DFT results

GAM gives monoclinic MnNiSe₂S₂ (Cm, No. 8) (remark: doubtful: it includes the strain energy of another functional's geometry) an E_f of 0.04 eV per atom.
hybrid DFT (HSE06) gives the point defect Be_Mg in chalcopyrite MgGeAs₂ (substituted fraction x = 1/10) (remark: doubtful: it includes the strain energy of another functional's geometry) a substitution energy of 0.89 eV.
Experiment gives CaTiO3 (Pnma) a volume of 11.17 Å³/atom (diffraction). DFT-PBEsol predicts that rhombohedral CaTiO₃ (calcium titanium oxide) (R3̄, No. 148) has an atomic volume of 11.9 A^3/atom.
DFT-PBEsol gives the (110) facet of cubic TaRhCoZn intermetallic (F4̄3m, No. 216) (6.4-Å-thick slab) a ⟨dNN⟩ of 2.513 Å, a separation of the film's two opposite outermost atomic planes of 4.671 Å and a minimum atomic pair distance r_min of 2.462 Å.
DFT-PBEsol gives the (101) facet of tetragonal Sr₂Pd intermetallic (I4/mcm, No. 140) (5.1-Å-thick slab) an electronic density of states near the Fermi level (within about 0.2 eV) of 0.552 states/eV per atom.
AM05 predicts that monoclinic SnGeTa₂O₆ (C2, No. 5) (remark: doubtful: it includes the strain energy of another functional's geometry) has an E_f of -2.07 eV per atom.
HSE12 gives the (100) surface of CaRuP (P4/nmm) (12.1 Å film) a workfunction of 2.98 eV.
DFT-PBEsol gives the point defect In_Sn in triclinic Pb₈Sn₂S₅Se₅ (P1̄, No. 2) (substituted fraction x = 1/4) (remark: doubtful) a total spin moment per cell of 0.286 μB and a highest spin moment of any atom of 0.052 μB.
MACE-MPA-0 (machine-learned potential) gives monoclinic Nb₁₀Mo intermetallic (C2/m, No. 12) a Voigt–Reuss–Hill shear modulus of 34.68 GPa, a VRH Young's modulus of 97.91 GPa, a ν (Hill average) of 0.412, a longitudinal sound speed in the polycrystalline material of 5.176 km/s, an isotropic aggregate VS of 2.006 km/s and a Debye temperature from elastic wave velocities of 258.6 K.
HSE12 gives a (110)-oriented tetragonal ordered W₀.₁Mo₀.₉ surface (P4/mmm, No. 123) (6.6-Å-thick slab) (remark: doubtful) an electronic density of states near the Fermi level (within about 0.2 eV) of 0.540 states/eV per atom.
DFT (r2SCAN) gives a (101) film of RbIF (≈8-Å-thick layer with the outermost Rb substituted by Cs, indices in the ordered crystal's lattice basis) a calculated band gap of 2.02 eV.
HSE06+D3(BJ) predicts that Nb2PdS6 (C2/m) has an electronic density of states near the Fermi level (within about 0.4 eV) of 0.082 states/eV per atom.
hybrid DFT (HSE06) gives triclinic Hf₅ZrC₃O₂ (P1, No. 1) an atomic volume of 13.3 A^3/atom.
r²SCAN+D3(BJ)-ATM predicts that a sheet of ZrSnS3Se (Pmn21) (3 layers) has a cleaving energy of 0.25 J m-2.
DFT (r2SCAN) predicts that orthorhombic MgAsP (Pna2₁, No. 33) has an E_f of -0.42 eV per atom.
DFT (LDA) gives monoclinic ScInGa₂N₄ (scandium indium gallium nitride) (C2/m, No. 12) a calculated lowest direct band-gap energy E_dir of 1.858 eV.
hybrid DFT (HSE06) predicts that the point defect Hf_Sc in tetragonal Sc₂CdSe₄ (scandium cadmium selenide) (I4₁/amd, No. 141) (substituted fraction x = 1/8) has a calculated largest eigenvalue gap in the neighborhood of the Fermi level of 1.213 eV.
rev-vdW-DF2 predicts that the point defect Li_Zn in trigonal Ca₃Cu₂Zn₂Sb₄ (calcium copper zinc antimonide) (P3̄m1, No. 164) (substituted fraction x = 1/6) has an electronic density of states near the Fermi level (within about 0.4 eV) of 0.145 states/eV per atom.
DFT (r2SCAN) gives a neutral Rh vacancy in SrRh2SiGe (I4mm) (25-atom cell) an electronic density of states near the Fermi level (within about 0.4 eV) of 0.333 states/eV per atom.
DFT-PBEsol gives a neutral O interstitial in Nb2MoGa2 (P4/mbm) (30-atom cell, from the pure elements) an energy of formation of -2.51 eV.
DFT-PBEsol predicts that a sheet of rhombohedral CaI₂ (calcium iodide) (R3̄m, No. 166) (2L) has an electron affinity of 2.99 eV.
r²SCAN+rVV10 gives the (101̄0) facet of hexagonal Ni₂Si (nickel silicide) (P6̄2m, No. 189) (22.1-Å-thick slab) an electronic density of states near the Fermi level (within about 0.2 eV) of 0.417 states/eV per atom.
DFT (r2SCAN) gives the neutral point defect V_C (site 2 of 4) in monoclinic HfTi₅C₃ (hafnium titanium carbide) (C2/m, No. 12) (36 atoms per supercell, pure elements as reference) an energy of formation of 2.71 eV.
DFT (r2SCAN) predicts that the point defect Pb_Ga in tetragonal Ga₂Se₂Te (I4₁md, No. 109) (substituted fraction x = 1/12) has a lattice parameter along the a axis of 7.396 Å, a unit-cell parameter c of 10.95 Å, an average distance from the dopant site to its 4 nearest neighbors of 2.885 Å and a change in average atomic volume of 2.712 %.
DFT (r2SCAN) gives triclinic PtTeCl₂ (P1̄, No. 2) (remark: doubtful) a directionally averaged hole effective mass (harmonic mean) of 1.320 m₀.
DFT-PBEsol predicts that a (110) film of CaLaPdAu intermetallic (thickness ≈ 10 Å, Cu substituted for the outermost Au) has an electronic density of states near the Fermi level (within about 0.2 eV) of 0.802 states/eV per atom.
rev-vdW-DF2 predicts that the (001) surface of Hf2Sn (I4/mmm) (4.8 Å film) has a workfunction of 3.69 eV.
sX-LDA predicts that the neutral point defect Oᵢ in orthorhombic MgSn₂O₃ (magnesium tin oxide) (Pmmn, No. 59) (supercell size: 24 atoms) has a calculated largest eigenvalue gap in the neighborhood of the Fermi level of 1.713 eV and a calculated E_LUMO − E_HOMO of 1.713 eV.
EAM (force field) gives the (110) facet of tetragonal Pt₅Ag intermetallic (P4/mmm, No. 123) (3.9-Å-thick slab) a specific surface energy of 2.14 J m-2.
DFT (r2SCAN) gives the neutral point defect V_S (site 1 of 5) in a sheet of Sn₄GeS₅Se₅ (supercell size: 30 atoms) (remark: doubtful) a workfunction of 5.46 eV.
HISS gives the (11-20) surface of BiGaO3 (R-3) (7.8 Å film) (remark: doubtful: it includes the strain energy of another functional's geometry) a specific surface energy of 0.68 J m-2.
hybrid DFT (HSE06) gives the neutral point defect V_O (next to 1 Ni) in tetragonal Ba₂NiO₄ (barium nickel oxide) (I4/mmm, No. 139) (supercell size: 35 atoms) an electronic density of states near the Fermi level (within about 0.4 eV) of 0.113 states/eV per atom.